{"formula": "AlPtLi2", "sg": "No. 216", "xc": "DFT (r2SCAN)", "formation energy [eV/atom]": -0.7}
{"formula": "Ca2SrSiO5", "sg": "No. 140", "xc": "DFT (PBEsol)", "net magnetic moment [μB/atom]": 0.0}
{"formula": "RhOsY2", "sg": "No. 225", "case": "(110) facet", "xc": "DFT (r2SCAN)", "work function [eV]": 3.7}
{"formula": "ZnCsP", "sg": "No. 194", "xc": "QSGW with the vertex", "band gap by QSGW with the vertex [eV]": 1.55, "least direct gap by QSGW with the vertex [eV]": 1.81}
{"formula": "PtCeRa2O6", "sg": "No. 164", "xc": "r²SCAN+U", "net magnetic moment [μB/atom]": 0.0}
{"formula": "TiAl2Li2Si3O12", "sg": "No. 1", "xc": "hybrid DFT (HSE06)", "calculated least direct gap [eV]": 4.97}
{"formula": "WBeN2", "sg": "No. 186", "case": "H(i)", "xc": "DFT (r2SCAN)", "remark": "may include the filling of a band", "binding energy of one added H atom [eV]": -2.78}
{"formula": "Pt2Ta9C8", "sg": "No. 166", "xc": "DFT (r2SCAN)", "density [g/cm³]": 15.35, "energy above competing phases [meV/atom]": 55, "cohesive energy [eV/atom]": 8.19, "states at Fermi level [per eV per atom]": 0.40}
{"formula": "MoSn4Cd6Ag12SiTe12Se12", "sg": "No. 5", "xc": "hybrid DFT (HSE06)", "calculated band gap [eV]": 0.6}
{"formula": "TaNdO4", "sg": "No. 13", "xc": "DFT (r2SCAN)", "volume [Å³/atom]": 13, "measured": "TaNdO4 (C2/c): volume 13.06 Å³/atom (diffraction)"}
{"formula": "NaYb2Ta7C8", "sg": "P-3m1", "case": "no spin", "xc": "DFT (r2SCAN)", "formation energy [eV/atom]": -0.6}
{"formula": "Ni2RhP", "sg": "Cmcm", "xc": "DFT (r2SCAN)", "volume [Å³/atom]": 12}
{"formula": "Ac4Si2PO8Cl", "sg": "No. 11", "xc": "hybrid DFT (HSE06)", "calculated least direct gap [eV]": 3.18, "calculated band gap with spin-orbit coupling [eV]": 3.09}
{"formula": "scheelite WCaO4", "xc": "DFT (r2SCAN)", "bulk modulus [GPa]": 84, "measured": "bulk modulus 74 GPa (scheelite, powder, ADXRD in diamond-anvil cell)"}
{"formula": "Ti3W2NiCu3", "sg": "I4mm", "xc": "phonons alone in r²SCAN, at 300 K", "mean free path of electrons at 300 K in r2SCAN [nm]": 7.5}
{"formula": "ReIrAl3", "sg": "P4/mmm", "xc": "DFT (r2SCAN)", "remark": "the magnetic order is undecided", "largest atomic moment [μB]": 0.47, "magnetisation [T]": 0.07, "size of the spin polarisation at Fermi level [%]": 43, "lead of parallel spins over the best other order [meV per magnetic atom]": 0.0}
{"formula": "Mg3GeS4", "sg": "Cmmm", "xc": "r²SCAN+rVV10", "formation energy [eV/atom]": -1.3}
{"formula": "AgBi2TaO10Te2", "sg": "No. 2", "case": "(010) facet", "xc": "DFT (r2SCAN)", "surface energy [J/m2]": 0.3}
{"formula": "Ni13Pd4PtIn6N4", "sg": "Pmm2", "xc": "DFT (r2SCAN)", "remark": "the magnetic order is undecided", "largest atomic moment [μB]": 0.74, "magnetisation [T]": 0.03, "size of the spin polarisation at Fermi level [%]": 7, "lead of parallel spins over the best other order [meV per magnetic atom]": 0.0}
{"formula": "CdIr5NiMgB2", "sg": "No. 65", "xc": "r²SCAN+U", "density [g/cm³]": 14.94, "states at Fermi level [per eV per atom]": 0.41}
{"formula": "GeSi6C7", "sg": "No. 173", "xc": "the study of doping limits (r²SCAN, against HSE06's band edges)", "p-type doping limit above the valence-band top [eV]": -0.64, "n-type doping limit below the conduction-band bottom [eV]": -0.61, "higher doping limit [eV]": -0.61}
{"formula": "AlAu3La2", "sg": "No. 25", "xc": "DFT (r2SCAN)", "bulk modulus [GPa]": 80}
{"formula": "Al2Ca2SiO7", "sg": "No. 19", "xc": "an estimate of Ce³⁺'s light (r²SCAN+U ΔSCF and a learned potential's force constants, scaled to measurement)", "estimated energy of Ce³⁺'s 5d-4f emission [eV]": 3.18}
{"formula": "AlTi2B2", "sg": "No. 65", "case": "(010) facet", "xc": "BEEF-vdW, on RPBE's structures", "adsorption energy of OH by BEEF-vdW [eV]": -1.95, "adsorption energy of Cl by BEEF-vdW [eV]": -2.60, "adsorption energy of Cl less that of OH by BEEF-vdW [eV]": -0.66}